LiNbO3 [R3m] by AM05 => formation energy per atom -2.46 eV atom⁻¹ [experiment: LiNbO3 (rhombohedral, R3c): formation enthalpy -1342 kJ/mol (powder, 298 K, oxide melt solution calorimetry with thermochemical cycle)]
SnGeGaSb3S8 [Pm] by PET-MAD-S 1.6 (machine-learned potential) (remark: doubtful: it includes the strain energy of another functional's geometry) => formation energy per atom -0.23 eV atom⁻¹